First-principles data

PBEsol run on Pt2Mo-type VNi₂ (Immm) finished: volume = 11.0 Å³/atom; vs measured: volume = 11.57 Å³/atom (diffraction)
PBEsol run on orthorhombic Ta₃NbO₁₀ (Amm2) finished: volume = 17.3 Å³/atom